DFT results

## Sn5Ge3Si4 (P3m1, #156)
r²SCAN results
lattice parameter a: 4.189 Å
lattice parameter c: 20.98 Å

## intermetallic Co4NiCu (R3, #146), point defect Al_Co (next to 6 Co, 3 Cu and 3 Ni), 1 out of 16
r2SCAN+rVV10 results
density of states N(E) averaged over approximately EF ± 0.4 eV: 0.787 states/eV per atom
spin polarisation near the Fermi level: -64.18 %
maximum local spin moment: 1.937 μB

## TiTaGe (titanium tantalum germanide) (P31m, #157)
r²SCAN results
lattice parameter a: 6.862 Å
lattice parameter c: 3.587 Å

## ZnTe (zinc telluride) (P6422, #181), point defect Rh_Zn, 1 out of 12
r2SCAN+rVV10 results
cell spin magnetic moment: 1 μB
maximum local spin moment: 0.652 μB

## In3Ga2P5 (indium gallium phosphide) (I-4m2, #119), (100) surface, 8.0 Å thin film
sX-LDA results
computed Eg^dir: 1.702 eV

## MnFe2CoPt2 (P4mm), (110) surface, 3.7 Å film
rMS-RPBEl results
magnetic moment: 2.19 μB per atom

## Hf2RhAu3 (P4mm), neutral Rh-on-Au antisite (next to 5 Au and 5 Hf), 24-atom cell, from the pure elements
MACE-MPA-0 (machine-learned potential) results
formation energy E_f: -0.42 eV

## AuPO4 (I-4, #82)
HSE results
V/N: 12.7 A^3/atom

## Mg2RhCoSb2 (magnesium rhodium cobalt antimonide) (Ibam, #72)
MACE-MPA-0 (machine-learned potential) results
Hill shear modulus: 26.15 GPa
Hill-averaged Young's modulus: 69.96 GPa
isotropic Poisson ratio (VRH): 0.338
longitudinal sound velocity vl (polycrystalline): 4.013 km s⁻¹
vt (polycrystal): 1.988 km s⁻¹
θD^el: 249.0 K

## 6R-TaSe2 (R3m, #160)
r2SCAN+rVV10 results
lattice parameter a: 3.470 Å
lattice parameter c: 37.95 Å
experiment: a = 3.455 Å (6R)

## SiGe3S4 (Cm, #8)
HSE06+D3(BJ) results
SiS–GeS mixing energy (Cmc21 endmembers as reference): 0.524 meV atom⁻¹

## LiPdH (lithium palladium hydride) (P4/mmm, #123), point defect O_i^0, 48 atoms per supercell
BEEF-vdW results
density of states N(E) averaged over approximately EF ± 0.4 eV: 0.145 states/eV per atom

## PbSbO2I (Cmcm, #63)
GGA-PBEsol results
remark: without LO-TO splitting
ω_max(Γ): 519 cm⁻¹

## RhSbO4 (I41md), neutral Rh vacancy, 24-atom cell
GGA-PBEsol results
computed max. energy gap near EF: 0.323 eV
computed occupied-unoccupied gap: 0.000 eV

## Ba3MgO (barium magnesium oxide) (Pm-3m, #221)
SevenNet-0 (machine-learned potential) results
Hill shear modulus: 11.99 GPa
Hill-averaged Young's modulus: 32.27 GPa
elastic constant C11: 47.90 GPa
elastic constant C12: 28.51 GPa
elastic constant C44: 13.81 GPa
isotropic Poisson ratio (VRH): 0.346

## intermetallic TiTaCr (Imma, #74)
PBEsol+DMFT results
largest persistent d-electron local moment in the paramagnet: 0.231 μB
largest instantaneous d-shell magnetic moment: 1.999 μB
QP mass enhancement: 1.159

## CoCrP2 (cobalt chromium phosphide) (P21/m, #11)
HSE results
remark: doubtful: it includes the strain energy of another functional's geometry
formation energy per atom: -0.24 eV atom⁻¹

## Ga2Al4N5As (Cm, #8), point defect Al_Ga^0 (next to 4 N), 24 atoms per supercell
DFT-LDA results
density of states N(E) averaged over approximately EF ± 0.4 eV: 0.042 states/eV per atom

## SrLaGaO4 (strontium lanthanum gallium oxide) (I4mm, #107), (100) surface, 3.8 Å thin film
r²SCAN results
electron affinity (EA): 1.38 eV

## Sb4Se3Te3 (010) (Immm, #71), 9.1 Å thin film
r²SCAN results
density of states N(E) averaged over approximately EF ± 0.2 eV: 0.503 states/eV per atom

## Co3AuN (cobalt gold nitride) (Pm-3m, #221), point defect Mn_Au, 1 out of 8
r²SCAN results
density of states N(E) averaged over approximately EF ± 0.4 eV: 0.551 states/eV per atom
spin polarisation near the Fermi level: -64.73 %
cell spin magnetic moment: 43.45 μB
maximum local spin moment: 3.968 μB

## W3MoSeTe7 (P3m1), I substituting for Te (site 3 of 7), 1 in 21
rVV10 results
computed max. energy gap near EF: 0.509 eV
computed occupied-unoccupied gap: 0.000 eV

## M'-YTaO4 (P2/c), Sb substituting for Ta, 1 in 4
r²SCAN results
substitution energy: 5.72 eV

## K4NiPdTe4 (C2/m)
HSE results
computed energy gap: 0.92 eV

## Ga5P2Sb3 (100) (Imm2, #44), 8.3 Å thin film
sX-LDA results
computed Eg^dir: 1.195 eV
experiment: GaP0.40Sb0.60 (alloy, zinc blende, F-43m): band gap 1.04 eV (film, 300 K, spectroscopic ellipsometry)

## Ti2NbVO8 (titanium niobium vanadium oxide) (Imm2, #44)
GGA-PBEsol results
density of states N(E) averaged over approximately EF ± 0.4 eV: 0.393 states/eV per atom
spin polarisation near the Fermi level: 69.58 %
Hill shear modulus: 104.0 GPa
Hill-averaged Young's modulus: 270.1 GPa
maximum local spin moment: 1.238 μB
isotropic Poisson ratio (VRH): 0.299

## CsSrN9 (C2/c), neutral N vacancy (site 3 of 5), 44-atom cell
HSEsol results
computed max. energy gap near EF: 3.151 eV
computed occupied-unoccupied gap: 1.880 eV
cell spin magnetic moment: 1 μB
maximum local spin moment: 0.171 μB

## Y6C3Se2 (C2/m)
HSE results
density of states N(E) averaged over approximately EF ± 0.4 eV: 0.324 states/eV per atom

## Hf2GaC (R3m)
DFT-LDA results
density of states N(E) averaged over approximately EF ± 0.4 eV: 0.345 states/eV per atom

## intermetallic La4RhIn (C2/c, #15), point defect Cd_In, 1 out of 4
mBEEF results
density of states N(E) averaged over approximately EF ± 0.4 eV: 0.986 states/eV per atom

## intermetallic MnPt2Al, (110) slab, about 12 Å thick, with gallium in place of the outermost aluminum
HSE results
computed energy gap: 0.00 eV

## TiNb2C2 (titanium niobium carbide) (C2/c, #15), point defect Zr_Ti, 1 out of 6
OFR2 results
density of states N(E) averaged over approximately EF ± 0.4 eV: 0.511 states/eV per atom